With r2SCAN+rVV10, we obtain for VSe2 in F-43m a volume of 20.5 Å³ per atom.
Calculations on rhombohedral Ni<sub>2</sub>Se<sub>3</sub> in R-3 with r2SCAN+rVV10 yield a volume of 17.2 Å³ per atom.
Calculations on Ba2Fe2O5 in P1 with r²SCAN yield a volume of 15.2 Å³ per atom.
Calculations on orthorhombic InAlBi<sub>2</sub> in Pna2<sub>1</sub> with r2SCAN+rVV10 yield a volume of 34.7 Å³ per atom.
Calculations on tetragonal Zr<sub>2</sub>AgSi in P4/n with r²SCAN yield a volume of 19.4 Å³ per atom.
Calculations on LiFeAsO4 in Fdd2 with r2SCAN+U yield a volume of 14.4 Å³ per atom.
Calculations on triclinic Bi<sub>3</sub>V<sub>16</sub>O<sub>32</sub> in P1 with r2SCAN+U yield a volume of 11.4 Å³ per atom.
Calculations on orthorhombic CdIn<sub>2</sub>P<sub>2</sub>Te in Imm2 with r2SCAN+rVV10 yield a volume of 28.2 Å³ per atom.
With r²SCAN, we obtain for monoclinic gallium telluride in C2/m a volume of 32.1 Å³ per atom. Experimentally, it has a volume of 29.94 Å³/atom (diffraction).
With r²SCAN, we obtain for monoclinic MnGeSi<sub>2</sub>N<sub>5</sub> in P2<sub>1</sub>/c a volume of 11.2 Å³ per atom.
Calculations on L12-ordered NiPd<sub>3</sub> with r²SCAN yield a volume of 14.0 Å³ per atom.
With r²SCAN, we obtain for AgZrO3 in Im-3 a volume of 12.6 Å³ per atom.
With r²SCAN, we obtain for Sr2YbSi3O9 in C2/c a volume of 14.4 Å³ per atom.
With r²SCAN, we obtain for In4WO5 in P21/c a volume of 17.1 Å³ per atom.
With r2SCAN+rVV10, we obtain for monoclinic AgGaNb<sub>2</sub>S<sub>5</sub> in Pm a volume of 19.1 Å³ per atom.
With r2SCAN+rVV10, we obtain for Ta2WO7 in C2/m a volume of 13.5 Å³ per atom.